BaCdF4 in R-3m
functional: DFT-r2SCAN
mean atomic volume: 16.5 Å3/atom

TiNbCN in P4/mmm
functional: DFT-r2SCAN
mean atomic volume: 10.5 Å3/atom

InBi in Fm-3m
functional: DFT-PBE
mean atomic volume: 31.7 Å3/atom
observed: InBi (P4/nmm): volume 29.88 Å³/atom (diffraction)

ordered In<sub>0.5</sub>Ga<sub>0.5</sub>N in R3m
functional: TPSS
mean atomic volume: 13.8 Å3/atom

lutetium(III) nitride in Fm-3m
functional: PET-OMat-S (machine-learned potential)
mean atomic volume: 13.4 Å3/atom
observed: volume 13.53 Å³/atom (diffraction)

NiCuAl in Cm, [001] axis strained uniaxially by +1.2%
functional: EAM (force field)
remark: doubtful: it relaxed to a cell whose proportions differ from the given one's by over 8%
mean atomic volume: 13.2 Å3/atom

Cs<sub>2</sub>LiLuCl<sub>6</sub> in R-3m, [11-20] axis strained uniaxially by +2.4%
functional: DFT (LDA)
mean atomic volume: 26.2 Å3/atom

Ni2GeSi in Pmc21, -1.5% uniaxial strain along [010]
functional: PET-OMat-S (machine-learned potential)
mean atomic volume: 12.8 Å3/atom